First-principles data

Formula	Space group	System	lab value	Theory	Volume per atom [A^3/atom]
Ge<sub>2</sub>N<sub>8</sub>PbSi<sub>3</sub>	R-3m, #166	-	-	PET-OMat-S+D3(BJ) (machine-learned potential)	10
TaRhCoZn	I-4m2	-	-	r2SCAN-L	14
Pd2AuCu3	P4/mmm	-	-	EAM (force field)	14
Ru2ZnAl3	Cmmm	-	-	r²SCAN	14
GaGeTi<sub>4</sub>	P-6m2, #187	-	-	r²SCAN	16
Ga<sub>2</sub>NiRh<sub>3</sub>	P-3m1, #164	-	-	PET-OMat-S (machine-learned potential)	14
Ru<sub>2</sub>TiV	P4/mmm, #123	-	-	DFT-LDA	13
Bi<sub>4</sub>GdLa<sub>3</sub>Y<sub>4</sub>	C2/m, #12	-	-	GGA-PBEsol	29
B<sub>2</sub>NP	P-4m2, #115	at 4 gigapascals	-	LAK	9
AgPoRb	P4/nmm, #129	-	-	PBEsol+D3(BJ)-ATM+SOC	32
TlPF6	R-3m	-	TlPF6 (Pa-3): volume 15.64 Å³/atom (diffraction)	MS0	15
Al<sub>2</sub>La<sub>2</sub>NiPd<sub>3</sub>	P3m1, #156	-	-	GGA-PBEsol	20